Calculated properties

Formula & Symmetry & Case & experiment & Functional & Remark & Result \\
\hline
Ru1 Sc4 Zn1 & P4/mmm & neutral antisite zinc on the ruthenium sublattice, 24-atom cell, μ$_{i}$ = μ$_{i}$(pure element) & - & AM05 & doubtful: it includes the strain energy of another functional's geometry & E$_{form}$ 0.5 eV \\
B1 Rh6 Sn4 & P6$_{3}$/mmc & phosphorus at the boron position, 1 out of 4 & - & r2SCAN+SOC & doubtful: it includes the strain energy of another functional's geometry & substitution energy 0.3 eV \\
Ga3 Rh1 Sc3 Si2 & P31m & zirconium at the scandium position, 1 out of 9 & - & DFT (PBEsol) & - & substitution energy 0.3 eV \\
Ba1 Ca1 O6 Sr1 Ta1 & Cm & - & - & SevenNet-0 (machine-learned potential) & - & frequency of the highest optical mode at Γ in the computed cell 708.1 1/cm \\
Ag7 Cu2 & C2/m & (100) surface plane, 8.6 Å thin film & - & HSE12s & doubtful: it includes the strain energy of another functional's geometry & surface energy per unit area 1.0 J m-2 \\
Ca2Pd3Pt3Al4 & Cmmm & - & - & DFT (LDA) & - & enthalpy of formation -1.0 eV/atom \\
SrPdAuSi2 & I-4m2 & - & - & DFT (r2SCAN) & - & V/N 19 Å³ per atom \\
Ag5 Pd1 Sn2 & P3m1 & neutral tin self-interstitial, supercell size: 32 atoms & - & DFT (r2SCAN) & doubtful: the cell, or its vacuum, may be too small for this result & density of states within about 0.4 eV of the Fermi energy 0.312 states/eV per atom \\
Al2 As3 In1 & P1 & phosphorus at the arsenic position (site 6 of 6), 1 out of 12 & - & hybrid DFT (HSE06) & doubtful: it includes the strain energy of another functional's geometry & substitution energy -0.1 eV \\
Na2LiCoH6 & Fm-3m & - & - & SOGGA & doubtful: it includes the strain energy of another functional's geometry & enthalpy of formation -0.3 eV/atom \\
Ba1 S3 Sc2 & P$\bar{3}$m1 & (11$\bar{2}$0) surface plane, 3.8 Å thin film & - & r2SCAN+SOC & - & surface energy per unit area 0.7 J m-2 \\
Al1 Ga5 In1 Sb7 & Cm & - & - & BEEF-vdW & - & calculated energy separation between the highest filled and lowest empty states 0.000 eV \\
C1 N2 Zn1 & I$\bar{4}$2d & mercury at the zinc position, 1 out of 12 & undoped C1 N2 Zn1 (I-42d): band gap = 4.32 eV (indirect gap) & DFT (LDA) & - & calculated widest band gap in the vicinity of the Fermi level 2.817 eV; calculated energy separation between the highest filled and lowest empty states 2.817 eV \\
Hf3Ti3Mo2N8 & P2/m & - & - & DFT (PBEsol) & - & density of states within about 0.4 eV of the Fermi energy 0.476 states/eV per atom \\
Sn2 Sr1 Te3 & Immm & (010) surface plane, 9.6 Å thin film & - & r2SCAN+SOC & - & ionization potential 4.2 eV \\
Ga4 Pt1 Ru3 & R$\bar{3}$m & germanium at the gallium position (14-fold site), 1 out of 16 & - & MACE-MPA-0 (machine-learned potential) & - & substitution energy 0.3 eV \\